formula  space group  system  measured  functional  result
Ti9Cd2Tl2Al2C5  R3m  -  -  r2SCAN+rVV10  shear modulus 85 GPa; modulus of elasticity in tension 211 GPa
Li2VO3(OH)  P2_1, No. 4  -  -  r2SCAN+rVV10  E_f -2.25 eV/atom
Hf7SnO15  P2_1, No. 4  -  -  r2SCAN meta-GGA  net magnetization 0.00 μ_B/atom
HfTiTe  P4/nmm, No. 129  -  -  optB86b-vdW  V/N 22.5 Å³ per atom
Nb2O3  R-3  -  -  r2SCAN meta-GGA  V/N 13.7 Å³ per atom
Sb2(PO4)2(P2O7)  P-3, No. 147  -  -  HSE06 hybrid DFT  theoretical bandgap 3.54 eV
Be3B7N7Te3  P-1  -  -  G0W0 with spin-orbit coupling  theoretical bandgap 2.93 eV
HfSn2  Fddd, No. 70  -  -  r2SCAN+rVV10  D_calc 10.44 g/cm³; energy above the convex hull of competing phases 5 meV per atom; E_coh 4.86 eV/atom; DOS at the Fermi level 0.34 per eV per atom
Cd3(SH)S2Cl  Pmn21  -  -  r2SCAN+rVV10  D_calc 4.14 g/cm³; energy above the convex hull of competing phases 86 meV per atom; E_coh 2.81 eV/atom
NaIr5Zn2Al2As  P4/nmm, No. 129  -  -  r2SCAN meta-GGA  D_calc 12.46 g/cm³; energy above the convex hull of competing phases 29 meV per atom; E_coh 5.11 eV/atom; DOS at the Fermi level 0.28 per eV per atom
CaPd9Hg2  I4/mmm  (114) surface  -  r2SCAN meta-GGA  electron work function 4.42 eV
Zr4PdCuGe4P2S2  I4/mmm, No. 139  -  -  r2SCAN meta-GGA  V/N 17.3 Å³ per atom
BiAlO4  Cmmm, No. 65  -  -  r2SCAN+rVV10  net magnetization 0.00 μ_B/atom
CsCl-type MnHg  -  -  volume = 18.21 Å³/atom (diffraction)  r2SCAN meta-GGA  V/N 18.2 Å³ per atom
ScRh3Ge2  Imma  -  -  r2SCAN meta-GGA  E_f -0.75 eV/atom
LiPdH2  I4_1/amd, No. 141  -  -  r2SCAN meta-GGA  shear modulus 46 GPa; modulus of elasticity in tension 118 GPa